Ba2V2O7 (barium vanadium oxide) [P-1, No. 2]; r²SCAN; r2SCAN gap without the coupling 3.92 eV; vs measured: band gap = 3.09 eV (powder, UV-visible absorption edge)
C18H15N3O4 [P-1, No. 2]; r²SCAN; r2SCAN gap without the coupling 2.74 eV
C10H24Cl2GeP2 [C2/c, No. 15]; r²SCAN; r2SCAN gap without the coupling 4.17 eV
C12H8N6 [P21/c, No. 14]; r²SCAN; r2SCAN gap without the coupling 1.49 eV
Pb2(Se2)(SeH)2 [P1, No. 1]; r²SCAN; r2SCAN gap without the coupling 1.06 eV
LiMgAlH6 (lithium magnesium aluminum hydride) [P42nm, No. 102]; r²SCAN; r2SCAN gap without the coupling 4.28 eV
Sc2O2Se [Fddd, No. 70]; r²SCAN; r2SCAN gap without the coupling 2.18 eV
C16H16BrNO2 [P-1, No. 2]; r²SCAN; r2SCAN gap without the coupling 3.32 eV
KTl2GaCl6 [P-3m1]; r²SCAN; r2SCAN gap without the coupling 3.86 eV
Rb3BaMg2F9 [P-3m1]; r²SCAN; r2SCAN gap without the coupling 6.96 eV
orthorhombic PbBr2; r²SCAN; r2SCAN gap without the coupling 3.58 eV; vs measured: band gap = 4.23 eV (from exciton spectrum)
Ba4PbSe5 (barium lead selenide) [I4, No. 79]; r²SCAN; r2SCAN gap without the coupling 2.58 eV
Rb2Hg3Br8 (rubidium mercury bromide) [C2/m, No. 12]; r²SCAN; r2SCAN gap without the coupling 2.77 eV
Na2Ga2GeSe6 [Fdd2, No. 43]; r²SCAN; r2SCAN gap without the coupling 2.37 eV
CsH3F4 [R-3c, No. 167]; r²SCAN; r2SCAN gap without the coupling 8.17 eV
Ca3Ga4O9 (calcium gallium oxide) [Cmm2, No. 35]; r²SCAN; r2SCAN gap without the coupling 3.37 eV
CaC2 (calcium carbide) [Immm, No. 71]; r²SCAN; r2SCAN gap without the coupling 2.75 eV
Sc2PaIO8 [Cmmm, No. 65]; r²SCAN; r2SCAN gap without the coupling 2.23 eV
Zn2Sn3O8 (zinc tin oxide) [P63mc, No. 186]; r²SCAN; r2SCAN gap without the coupling 2.09 eV
C4H6N4O4 [P-1]; r²SCAN; r2SCAN gap without the coupling 1.55 eV
La-Au-Bi compound La3Au3Bi4 [I-43d, No. 220]; r²SCAN; r2SCAN gap without the coupling 0.60 eV
Ta3SBr6Cl [P3m1, No. 156]; r²SCAN; r2SCAN gap without the coupling 1.02 eV
KSrScCl6 (potassium strontium scandium chloride) [P-31c, No. 163]; r²SCAN; r2SCAN gap without the coupling 4.60 eV
Cs2SnGeI6 [Fm-3m, No. 225]; r²SCAN; r2SCAN gap without the coupling 0.37 eV; vs measured: Cs2SnGeI6 (alloy, R3m): band gap = 1.5 eV (film, optical absorption)
KLiSr2Cl6 [R3]; r²SCAN; r2SCAN gap without the coupling 6.14 eV
Cs4PbMg3F12 [R-3m]; r²SCAN; r2SCAN gap without the coupling 5.88 eV
Ca2BiVO6 (calcium bismuth vanadium oxide) [Cmc21, No. 36]; r²SCAN; r2SCAN gap without the coupling 3.25 eV
B8P4Br6 [P-1, No. 2]; r²SCAN; r2SCAN gap without the coupling 3.47 eV
Y6ZnGe2S14 [P3, No. 143]; r²SCAN; r2SCAN gap without the coupling 2.43 eV
Rb3TlCe2Se6 [C2/m]; r²SCAN; r2SCAN gap without the coupling 0.57 eV
type-II clathrate Ge [Fd-3m, No. 227]; r²SCAN; r2SCAN gap without the coupling 1.06 eV
Ba2Zn3F10 [C2/m]; r²SCAN; r2SCAN gap without the coupling 5.30 eV